Computed values

ordered Hf0.5Ti0.5Li (P4mm) / MACE-MPA-0 (machine-learned potential) / formation energy: 0.12 eV atom⁻¹
Al5Cu (P4/mmm) / rMS-RPBEl / average volume per atom: 15.5 Å³/atom
Cu2In2Pt2TiZr (P-4m2) / HSE06 / C33: 180.8 GPa / C44: 59.45 GPa / Voigt-Reuss-Hill Poisson ratio ν_VRH: 0.383 / isotropic aggregate V_P: 4.331 km s⁻¹ / shear sound speed (polycrystalline): 1.887 km s⁻¹ / elastic-constant Debye temperature T_D: 249.1 K
CoSb3 (Im-3) / r²SCAN / calculated VBM–CBM gap: 0.43 eV [lab value: band gap 0.03 eV (skutterudite, ultraviolet photoemission spectroscopy)]
BiNbO4 (C2/c) / MACE-MPA-0 (machine-learned potential) (remark: without LO-TO splitting) / ω_max(Γ): 713 cm^-1 [lab value: BiNbO4 (Pnna): highest zone-centre phonon 894 cm⁻¹ (powder, Raman scattering at room temperature)]
V6PtSi (Pm-3) / MS-B86bl / formation energy: -0.48 eV atom⁻¹
Cu3Au-type Cu3Pd / GGA-PBEsol / resistivity ρ at 300 K: 2.7 micro-ohm cm
KLuSe2 (P-3m1), -2% biaxial strain in the (10-10) plane / MGGAC / calculated VBM–CBM gap: 2.71 eV